DFT results

DFT (PBEsol) gives tetragonal AlTlLi2Se4 (space group I-4) (-3% (001) biaxial strain, out-of-plane dimension fixed) a total (electronic + ionic) dielectric constant of 10.
DFT (PBEsol) predicts that CdHg2S2Se (space group C2) (remark: doubtful) has a total (electronic + ionic) dielectric constant of 21.
DFT (PBEsol) gives monoclinic Ba2CN2Br2 (space group C2/m) a total (electronic + ionic) dielectric constant of 8.
r2SCAN meta-GGA gives orthorhombic ordered Zn0.4Cd0.6Se0.4Te0.6 (space group Imm2) (at 2 GPa) (remark: doubtful) a total (electronic + ionic) dielectric constant of 10.
r2SCAN+D3(BJ) predicts that cubic MoMgSrRaO6 (space group F-43m) (keeping the BaSrMgMoO6 lattice) has a total (electronic + ionic) dielectric constant of 24.
DFT (PBEsol) gives monoclinic ordered Ra2SrSe2.5S0.5 (space group C2/m) a total (electronic + ionic) dielectric constant of 16.
DFT (PBEsol) predicts that ZnCd2C3N6 (space group C2/m) (+1% biaxial strain in the (010) plane) has a total (electronic + ionic) dielectric constant of 16.
DFT (PBEsol) gives tetragonal SnBaN2 (space group I-42d) a total (electronic + ionic) dielectric constant of 19.
r2SCAN meta-GGA gives orthorhombic SiCN2 (space group Pmn2_1) ((001) in-plane biaxial strain of +3%) a total (electronic + ionic) dielectric constant of 8.
r2SCAN+D3(BJ)-ATM gives rhombohedral InSc3Zn2O8 (space group R-3m) (keeping the Zn2Al3InO8 lattice) a total (electronic + ionic) dielectric constant of 11.
r2SCAN meta-GGA gives CuAlS2 (space group P63/mmc) (-1.2% uniaxial strain along [11-20]) a total (electronic + ionic) dielectric constant of 9. As measured, unstrained CuAlS2 (I-42d) has a static permittivity of 7.78 (average over crystal directions).
DFT (PBEsol) predicts that cubic CaSiO3 perovskite has a total (electronic + ionic) dielectric constant of 21. When CaSiO3 (wollastonite, P-1) is measured, the static permittivity is 6.17 (293 K).
DFT (PBEsol) gives vacancy-ordered double perovskite SnRb2Cl6 a total (electronic + ionic) dielectric constant of 8.
DFT (PBEsol) gives Ca2WSe5 (space group C2) (remark: doubtful) a total (electronic + ionic) dielectric constant of 25.
DFT (PBEsol) predicts that orthorhombic K4IBrCl2F4 (space group Amm2) ((001) in-plane biaxial strain of -3%) has a total (electronic + ionic) dielectric constant of 7.
DFT (PBEsol) predicts that cubic ZrAg3NaSe4 (space group P-43m) ((111) in-plane biaxial strain of +2%) has a total (electronic + ionic) dielectric constant of 8.